Simulation summary

We ran rev-vdW-DF2 on In8W [I4/mmm, tetragonal] and found that its density of states N(E) averaged over approximately EF ± 0.2 eV is 0.646 states/eV per atom. We ran MACE-MPA-0 (machine-learned potential) on CsS2Tm [P63/mmc, hexagonal] and found that its Voigt–Reuss–Hill shear modulus is 27.02 GPa, its Young's modulus (Voigt–Reuss–Hill average) is 67.43 GPa, its single-crystal elastic constant C11 is 81.19 GPa, its single-crystal elastic constant C12 is 25.09 GPa, its single-crystal elastic constant C13 is 24.86 GPa and its single-crystal elastic constant C33 is 89.22 GPa. When Ag3Hf [Pm-3m, cubic] is calculated with DFT-PBEsol, the density of states N(E) averaged over approximately EF ± 0.2 eV is 1.175 states/eV per atom and the Fermi velocity averaged over the Fermi surface is 3.276 10⁵ m/s. We ran DFT-PBEsol on AlCr5GaMo [Pmm2, orthorhombic] and found that its volume is 12 Å^3/atom. When MoTe4W [Amm2, orthorhombic] is calculated with DFT (LDA), the calculated VBM–CBM gap is 0.9 eV. When Ba2CaSSe3Sr [C2/m, monoclinic] (ordered C2/m structure with 50% unlike-atom pairs) is calculated with DFT-PBEsol, the electron effective mass is 0.39 m0. We ran DFT-PBEsol on B2FeIrSc [I-4m2, tetragonal] and found that its volume is 11 Å^3/atom. We ran DFT-r2SCAN on NbSeSH [R3m] and found that its hole eff. mass (directional harmonic avg.) is 0.808 m0. We ran DFT-PBEsol on Cu2S2Se2SiZn [Fmm2, orthorhombic] and found that its electron effective mass is 0.14 m0. We ran DSH on AlGa3S4Cl4 [Cm] and found that its calculated direct band gap is 5.921 eV. We ran DFT-PBEsol on a two-dimensional structure of AmBrO (+2.25% in-plane biaxial strain) and found that its maximum atom-resolved spin moment is 5.330 Bohr magnetons, its strain energy per atom is 7.131 meV/atom and its mean in-plane 2D stress (positive = tensile) is 1.984 N/m. We ran DFT-r2SCAN on Ba2InNbO6 [Fm-3m, cubic] and found that its calculated VBM–CBM gap is 4.0 eV. When Cs2MgGe [Cmcm] is calculated with SOGGA, the Voigt–Reuss–Hill shear modulus is 5.77 GPa, the Young's modulus (Voigt–Reuss–Hill average) is 15.06 GPa, the isotropic Poisson ratio (VRH) is 0.305, the longitudinal sound velocity vl (polycrystalline) is 2.340 km s⁻¹ and the polycrystalline transverse sound velocity is 1.239 km s⁻¹. When PtSe3Sn [C2/m, monoclinic] (+5.4% shear deformation between [100] and [010]) is calculated with vdW-DF-C09, the calculated direct band gap is 0.806 eV. We ran PET-OMat-S (machine-learned potential) on GaPd2Y4Zn [R-3m, rhombohedral] (lattice fixed to that of Y4Cu2ZnGa) and found that its single-crystal elastic constant C44 is 20.43 GPa, its isotropic Poisson ratio (VRH) is 0.366, its longitudinal sound velocity vl (polycrystalline) is 4.043 km s⁻¹, its polycrystalline transverse sound velocity is 1.858 km s⁻¹ and its Debye temperature from elastic constants is 222.3 K. We ran DFT-HSE06 on Si [C2/m, monoclinic] (under biaxial strain of +2.4% in the (010) plane) and found that its d_max from Si to its first coordination shell is 2.458 Å and its strain component in the direction normal to (010) is -0.993 %. When MoNbS6V [Cm, monoclinic] is calculated with DFT (LDA), the calculated VBM–CBM gap is 0.0 eV. When RbIn3I4 [Cmmm] is calculated with vdW-DF3-opt1 (remark: doubtful), the hole eff. mass (directional harmonic avg.) is 0.243 m0. When HLaS [P-6m2, hexagonal] is calculated with DFT-r2SCAN, the calculated direct band gap is 2.900 eV. We ran PET-OMat-S (machine-learned potential) on Pb5Se4Te [P63/mmc] and found that its heat of formation is -0.5 eV atom⁻¹. When Cu4In3Ni4Pd [P3m1, trigonal] (external pressure of 9 GPa) is calculated with DFT-r2SCAN, the a is 4.155 Å, the lattice constant c is 10.32 Å, the volumetric mass density is 10.12 g cm⁻³, the average nearest-neighbour interatomic distance is 2.494 Å, the d_min(In–first shell) is 2.444 Å and the d_max from In to its first coordination shell is 3.046 Å. When BaCd2P2 [P-3m1, trigonal] (under biaxial strain of -3% in the (11-20) plane) is calculated with DFT-PBEsol (remark: without LO-TO splitting), the highest-frequency Γ mode without LO–TO splitting is 279 1/cm. Measurements on unstrained BaCd2P2 (P-3m1) find a highest zone-centre phonon of 262 cm⁻¹ (powder, Raman). We ran DFT-PBEsol on CdMg4Se8Zn3 [C2, monoclinic] and found that its hole eff. mass (directional harmonic avg.) is 0.355 m0. When Co6Mo7 [R-3m, rhombohedral] ([1-100] axis strained uniaxially by +4.5%) is calculated with EAM (force field), the volume is 14 Å^3/atom.